Li4NbO4 (space group I4/m)
functional: PBE
volume: 11 Å³ per atom

tetragonal TaCrN₂ (space group P4/mmm), +4.5% biaxial strain in the (001) plane, other dimensions held
functional: PBEsol
magnetic moment: 0.7 μB per atom

fluorite-type cobalt disilicide (space group Fm3̄m)
functional: PBEsol
lattice constant a: 5.313 Å
density: 5.097 g/cm³
mean distance to the nearest neighbour: 2.301 Å
shortest distance from Co to another atom: 2.301 Å
measured: a = 5.365 Å (300 K), density = 4.94 g/cm³ (cubic, theoretical density)

trigonal YScAlN₃ (space group P3m1)
functional: PBE
electron effective mass: 0.29 electron masses

tetragonal Zn₃SeTe₂ (space group I4̄m2)
functional: PBEsol
hole mass (harmonic mean over directions): 0.185 m_e
shear modulus (Hill average): 25.29 GPa
Young's modulus (Hill average): 65.69 GPa
elastic constant C11: 94.96 GPa
elastic constant C12: 25.81 GPa

tolbachite (copper(II) chloride)
functional: PBE+D3(BJ)
magnetic moment: 0.3 μB per atom

orthorhombic PbBiFeTiO₆ (space group Imm2), +3% biaxial strain in the (001) plane
functional: r²SCAN
longest distance from Bi to its first shell of neighbours: 2.285 Å
strain normal to the (001) plane: -5.670 %

rhombohedral Ga₂AsSb (space group R3m), on the lattice of In2AsSb
functional: LDA
calculated band gap: 0.0 eV
measured: unstrained GaAs0.5Sb0.5 (alloy, F-43m): band gap = 0.81 eV

orthorhombic Zn₂CdO₃ (space group Cmc2₁)
functional: PBE
lowest optical phonon at the zone centre (negative if imaginary): 72.58 cm⁻¹

SrSn3O4 (space group Cm), on the lattice of CdSn3O4
functional: HSE06@PBE
calculated smallest direct gap: 1.608 eV

Zr5C2N3 (space group R-3m)
functional: r²SCAN
volume: 12 Å³ per atom

orthorhombic TaNbW₂Si₈ (space group Cmmm), Cmmm order with 50% unlike pairs
functional: PET-OMAD-S (machine-learned potential)
bulk modulus: 190 GPa

monoclinic magnesium metasilicate (space group C2/m), +2.25% uniaxial strain along [010]
functional: SevenNet-0 (machine-learned potential)
remark: without LO-TO splitting
highest zone-center phonon: 1003 cm⁻¹
measured: unstrained MgSiO3 (R-3): highest zone-centre phonon = 802 cm⁻¹ (powder, 293 K, Raman spectroscopy)

t-selenium, -1.2% biaxial strain in the (10-10) plane
functional: PBE+D3(BJ)
remark: doubtful
mean electronic relative permittivity: 21.20
measured: unstrained Se (P3121): electronic permittivity = 8 (in the basal plane, 298 K, crystalline)

MnP-type zirconium monotelluride (space group Pnma)
functional: PBE
longest distance from Zr to its first shell of neighbours: 3.252 Å

AgZr2 (space group I4/mmm)
functional: AM05
density of states within about 0.2 eV of the Fermi level: 0.631 states/eV per atom
mean Fermi velocity: 3.992 10⁵ m/s